Computed values

LAK gives InGaN2 [P3m1] a calculated minimum direct band gap of 0.870 eV. In the lab, In0.5Ga0.5N (alloy, wurtzite, P63mc) shows a band gap of 1.75 eV (film, 295 K, optical absorption).
HSE gives WSnS4 [P-6m2] a calculated minimum direct band gap of 1.690 eV.
HSE gives HfSi5N8 [I-4] a calculated minimum direct band gap of 4.760 eV.
HSE06@PBE gives SrCd2As2 [P-3m1] (-1.2% biaxial strain in the (0001) plane) a calculated minimum direct band gap of 0.950 eV.